Computed values

Within LDA, a neutral silicon self-interstitial in ordered Sn0.2Si0.8C in Cm (30-site supercell, all Δμ = 0 relative to the elemental phases) (remark: doubtful) is found to have a formation enthalpy of 8.38 eV.

A neutral selenium monovacancy in 2H-tungsten(IV) selenide in P6_3/mmc (biaxially strained by +0.8% in the (0001) plane, cell of 24 atoms) was studied in r2SCAN0, where its theoretical widest DOS gap near the Fermi level EF equals 1.785 eV and its theoretical gap between the highest occupied and lowest unoccupied levels equals 1.785 eV. Measurements on undoped WSe2 (2H, P63/mmc) find a band gap of 1.2 eV.

Within PBEsol+D3, a (110) slab of zincblende magnesium selenide in F-43m (8.4 Å slab) is found to have a theoretical E_gap of 2.73 eV. Measurements on bulk MgSe (zincblende, F-43m) find a band gap of 4.0 eV.

Within TPSS, a (100) slab of ordered CdSe0.8Te0.2 in I-4m2 (6.7 Å slab) is found to have an EA of 4.03 eV.